{"formula": "MgZrPdCu", "sg": "F4̄3m, #216", "xc": "DFT (PBEsol)", "lowest optical phonon at the zone centre (negative if imaginary) [cm⁻¹]": 92.15, "electron-phonon coupling constant λ": 0.666, "electrons' mean free path at 300 K [nm]": 3.077}
{"formula": "ScPdCuSn", "sg": "F4̄3m, #216", "xc": "HSE06 hybrid DFT", "remark": "without LO-TO splitting", "top optical phonon [cm-1]": 220}
{"formula": "LaRh₂ZnIn₂", "sg": "Cccm, #66", "xc": "r2SCAN meta-GGA", "mean distance from In to its 8 nearest neighbours [Å]": 2.793}
{"formula": "Pd₃AgAu₂O₆", "sg": "P2/m, #10", "xc": "MACE-MPA-0 (machine-learned potential)", "energy of formation [eV/atom]": -0.41}
{"formula": "Ta₄RhAu₃", "sg": "I4/mmm, #139", "xc": "optPBE-vdW", "energy of formation [eV/atom]": -0.13}
{"formula": "TiNi₅Sb", "sg": "P4/mmm, #123", "xc": "HSE06 hybrid DFT", "energy of formation [eV/atom]": -0.26}
{"formula": "Mg2PN3", "sg": "Cmc21", "case": "+0.5% uniaxial strain along [001]", "xc": "BLYP", "volume [Å³/atom]": 11.3, "expt.": "unstrained Mg2PN3 (Cmc21): volume 10.87 Å³/atom (diffraction)"}
{"formula": "Be₂RuH₆", "sg": "Fm3̄m, #225", "xc": "PET-OMAD-S (machine-learned potential)", "longitudinal speed of sound in a polycrystal [km/s]": 6.575, "transverse speed of sound in a polycrystal [km/s]": 3.385, "elastic Debye temperature [K]": 626.8}
{"formula": "MgZnO₂", "sg": "P3m1, #156", "case": "(0001)-plane biaxial strain: +2%, cell clamped out of plane", "xc": "r²SCAN0", "theoretical band gap [eV]": 4.26, "expt.": "Mg0.5Zn0.5O (alloy): band gap 4.5 eV (film, metastable solid solution)"}
{"formula": "Be₂Hg₂STe₃", "sg": "Pmm2, #25", "xc": "HSE12s", "theoretical band gap [eV]": 0.97}
{"formula": "GeSi₂", "sg": "I4₁/amd, #141", "xc": "DFT-LDA", "energy of formation [eV/atom]": 0.01}
{"formula": "RbTaF₃", "sg": "Pm3̄m, #221", "xc": "PET-OMat-S (machine-learned potential)", "elastic constant C11 [GPa]": 123.5, "elastic constant C12 [GPa]": 30.61, "elastic constant C44 [GPa]": -3.09, "highest zone-centre vibration of the computed cell [cm⁻¹]": 374.6}
{"formula": "Hg₄SeTe₃", "sg": "Pmm2, #25", "xc": "DFT (PBEsol)", "bulk modulus [GPa]": 44}
{"formula": "ZnSe", "xc": "AFQMC", "cohesive energy [eV/atom]": 2.874, "expt.": "cohesive energy 2.58 eV per atom (heats of formation)"}
{"formula": "AlBN₂", "sg": "R3m, #160", "case": "at 3 GPa", "xc": "r2SCAN meta-GGA", "change in volume [%]": -1.127}
{"formula": "Sn2PbSi", "sg": "I-42d", "xc": "OFR2", "theoretical band gap [eV]": 0.00}
{"formula": "Mg₅S₄Te", "sg": "I4̄m2, #119", "xc": "r²SCAN+D3(BJ)", "theoretical band gap [eV]": 2.29}
{"formula": "MoSiB₄", "sg": "P6/mmm, #191", "case": "with the lattice vectors of MoAlB₄", "xc": "DFT (PBEsol)", "density of states within about 0.2 eV of the Fermi level [states/eV per atom]": 0.483, "Drude plasma energy (mean over directions) [eV]": 6.617, "Drude plasma energy (in the basal plane) [eV]": 7.091, "Drude plasma energy (along c) [eV]": 5.549, "resistivity times mean free path, ρλ (mean over directions) [10⁻¹⁶ Ω m²]": 6.627, "resistivity times mean free path, ρλ (in the basal plane) [10⁻¹⁶ Ω m²]": 5.845}
{"formula": "CoGe", "sg": "P6/mmm", "xc": "DFT (PBEsol)", "density of states within about 0.2 eV of the Fermi level [states/eV per atom]": 0.449}
{"formula": "InSe", "sg": "Pnnm, #58", "xc": "r2SCAN meta-GGA", "remark": "without LO-TO splitting", "top optical phonon [cm-1]": 235, "expt.": "InSe (gamma (layered), R3m): highest zone-centre phonon 227 cm⁻¹ (Raman)"}
{"formula": "B2 IrAl", "xc": "r2SCAN meta-GGA", "density of states within about 0.2 eV of the Fermi level [states/eV per atom]": 0.224, "mean Fermi velocity [10⁵ m/s]": 4.018}
{"formula": "TaNbW2", "sg": "P2/m", "xc": "r2SCAN meta-GGA", "density of states within about 0.2 eV of the Fermi level [states/eV per atom]": 0.736, "mean Fermi velocity [10⁵ m/s]": 5.544, "Drude plasma energy (mean over directions) [eV]": 7.484, "resistivity times mean free path, ρλ (mean over directions) [10⁻¹⁶ Ω m²]": 6.961}
{"formula": "CuPS3", "sg": "P42/mnm", "case": "+2.4% uniaxial strain along [001]", "xc": "HSE06 hybrid DFT", "theoretical band gap [eV]": 2.24, "expt.": "unstrained CuPS3 (P42/mnm): band gap 2.2 eV (298 K, UV-vis diffuse reflectance)"}
{"formula": "Cd₃Hg₂SeTe₄", "sg": "R3m, #160", "case": "biaxially strained by -2.4% in the (101̄0) plane", "xc": "HSE06 hybrid DFT", "theoretical smallest direct gap [eV]": 0.599, "energy relative to the unstrained cell [meV/atom]": 8.188, "mean in-plane stress, positive in tension [GPa]": -1.605}
{"formula": "CuInSSe", "sg": "I2₁2₁2₁, #24", "case": "uniaxial strain ε = -1.5% along [001]", "xc": "B3PW91", "theoretical smallest direct gap [eV]": 1.282, "energy relative to the unstrained cell [meV/atom]": 0.766, "uniaxial stress, positive in tension [GPa]": -0.610, "expt.": "unstrained CuInSSe (alloy, I-42d): band gap 1.2 eV"}
{"formula": "Bi₂S₃", "sg": "R3̄c, #167", "case": "uniaxial strain ε = -0.8% along [0001]", "xc": "HSE06 hybrid DFT", "mean transverse strain [%]": 0.335}
{"formula": "Sr₃CaO₄", "sg": "Pm3̄m, #221", "case": "uniaxial strain ε = -1% along [001]", "xc": "HSE06 hybrid DFT", "theoretical smallest direct gap [eV]": 4.778, "energy relative to the unstrained cell [meV/atom]": 0.963, "uniaxial stress, positive in tension [GPa]": -1.721}
{"formula": "Zn2GeSiSb3As", "sg": "P1", "xc": "MACE-MPA-0 (machine-learned potential)", "transverse speed of sound in a polycrystal [km/s]": 1.963, "elastic Debye temperature [K]": 217.7}
{"formula": "V₂AlZn₂", "sg": "P1, #1", "xc": "WC", "remark": "doubtful: it includes the strain energy of another functional's geometry", "energy of mixing from V2Al3 and V2Zn3 in the C2/m structure [meV/atom]": 22.61}
{"formula": "Y2AlGaO4S2", "sg": "I4mm", "xc": "DFT (PBEsol)", "theoretical band gap [eV]": 2.43}
{"formula": "Na2YBiTe3Se", "sg": "Pm", "xc": "DFT (PBEsol)", "energy of formation [eV/atom]": -0.99}
{"formula": "Mo", "case": "uniaxial strain ε = -0.5% along [110]", "xc": "revTPSS", "theoretical band gap [eV]": 0.00, "expt.": "unstrained Mo (Im-3m): band gap 0 eV (a metal, no gap)"}